Task: estimate the PW91 result for a (11-20) slab of hexagonal tungsten phosphide (WP) in P-6m2, no. 187 (film 9.6 angstroms in thickness).
Answer: work function 4.8 eV

Task: estimate the DFT-PBE result for the (11-20) surface of rhombohedral Bi in R-3m (9.2 Å film).
Answer: work function 4.1 eV
When Bi (A7, R-3m) is measured, the work function is 4.36 eV (photoelectric).

Q: What does DFT-r2SCAN give for the (10-10) surface of TiCoSi in P-62m (20.9 Å film)?
A: The work function is 4.0 eV.

Q: What does DFT-PBE give for the (100) surface of YNi2B2C in I4/mmm (3.5 Å film)?
A: The work function is 4.3 eV.

Task: estimate the DFT-PBE result for the (100) surface of AgAl6 in C2/m (13.0 Å film).
Answer: work function 4.3 eV

Task: estimate the BLYP result for a (111) slab of face-centered cubic iridium (film 6.7 angstroms in thickness).
Answer: work function 5.1 eV
When it is measured, the work function is 5.76 eV (fcc, (111) face, listed as experimental).

Task: estimate the DFT-PBEsol result for a (100) slab of monoclinic Hf5ZrN6 in C2/m, no. 12 (film 20.3 angstroms in thickness).
Answer: work function 2.4 eV

Q: What does DFT-PBEsol give for a (11-20) slab of trigonal NiCuAl in P3m1, no. 156 (film 6.6 angstroms in thickness)?
A: The work function is 4.5 eV.

Q: What does PBE+D3(BJ) give for a (111) slab of NaTl-type LiZn (film 7.1 angstroms in thickness)?
A: The work function is 2.9 eV.

Task: estimate the DFT-PBE result for a (110) slab of orthorhombic PtPdAuIn in Pmm2, no. 25 (film 9.5 angstroms in thickness).
Answer: work function 4.8 eV

Task: estimate the rev-vdW-DF2 result for a 2D form of monoclinic HfSnSe2Te2 in Pm, no. 6 (1 ML) (remark: doubtful).
Answer: work function 5.6 eV

Task: estimate the PBE+D3(BJ) result for a 2D form of monoclinic WMo2SnTe8 in Pm, no. 6 (1 ML) (remark: doubtful).
Answer: work function 4.5 eV

Q: What does DFT-PBE give for the (100) surface of WAs2 in C2/m (12.0 Å film)?
A: The work function is 4.6 eV.

Task: estimate the DFT-PBE result for a (11-20) slab of rhombohedral NbSiC2 in R3m, no. 160 (film 9.6 angstroms in thickness).
Answer: work function 3.9 eV

Q: What does DFT-r2SCAN give for a (010) slab of monoclinic TaPO in P2_1/c, no. 14 (film 8.5 angstroms in thickness)?
A: The work function is 4.5 eV.

Q: What does DFT-r2SCAN give for a (010) slab of orthorhombic LiSr2Ge3 in Pnnm, no. 58 (film 5.9 angstroms in thickness)?
A: The work function is 2.4 eV.

Q: What does optB86b-vdW give for a (100) slab of monoclinic Zr6CN5 in C2/m, no. 12 (film 9.8 angstroms in thickness)?
A: The work function is 2.9 eV.

Q: What does DFT-PBEsol give for a (010) slab of orthorhombic ordered Hf0.4Zr0.6N in Immm, no. 71 (film 6.8 angstroms in thickness)?
A: The work function is 2.2 eV.

Task: estimate the DFT-r2SCAN result for a (110) slab of orthorhombic Ni2CuAl in Pmm2, no. 25 (film 6.2 angstroms in thickness).
Answer: work function 4.9 eV

Q: What does DFT-PBEsol give for a (11-20) slab of rhombohedral HgGeSb2 in R3m, no. 160 (film 9.0 angstroms in thickness) (remark: doubtful)?
A: The work function is 4.5 eV.

Q: What does PBE+D3(BJ) give for a sheet of ZrSnS2Se2 in P2/m (3 layers)?
A: The work function is 6.1 eV.

Q: What does DFT-PBE give for the (111) surface of HgAg3 in Pm-3m (7.1 Å film)?
A: The work function is 4.4 eV.

Q: What does DFT-PBEsol give for a (100) slab of rutile iridium oxide (film 11.2 angstroms in thickness)?
A: The work function is 6.1 eV.

Q: What does DFT (LDA) give for a slab model of the (111) surface of copper (Cu) (~10 Å thick, outermost Cu replaced by Sb)?
A: The work function is 3.4 eV.

Q: What does PBE+D3(BJ) give for a sheet of TiVP2S6 in C2 (2 layers) (remark: doubtful)?
A: The work function is 4.3 eV.

Q: What does optB88-vdW give for a (010) slab of orthorhombic platinum tetrafluoride (PtF4) in Fdd2, no. 43 (film 9.6 angstroms in thickness)?
A: The work function is 8.2 eV.

Task: estimate the DFT (LDA) result for the (001) surface of rutile VO2 in P42/mnm (5.4 Å film).
Answer: work function 5.3 eV
Measurements on VO2 (P21/c) find a work function of 4.81 eV.

Q: What does DFT-PBEsol give for a (100) slab of monoclinic Hf5NbN6 in C2/m, no. 12 (film 9.5 angstroms in thickness)?
A: The work function is 3.7 eV.

Task: estimate the DFT-PBEsol result for a (110) slab of cubic iron (Fe) in Fm-3m, no. 225 (film 10.8 angstroms in thickness) (remark: doubtful).
Answer: work function 4.5 eV
As measured, Fe (phase not stated) has a work function of 4.5 eV (single crystal, (110) face, stepped surface).

Task: estimate the DFT-PBE result for a (001) slab of rock-salt titanium nitride (film 10.6 angstroms in thickness).
Answer: work function 2.9 eV
When TiN (Fm-3m) is measured, the work function is 3.74 eV.

Q: What does DFT (LDA) give for a 2D form of monoclinic MoReSe4 in Cm, no. 8 (3-layer stack)?
A: The work function is 4.5 eV.

Q: What does DFT-PBE give for a (110) slab of tetragonal Mn2NiZn in P4/mmm, no. 123 (film 8.3 angstroms in thickness)?
A: The work function is 4.4 eV.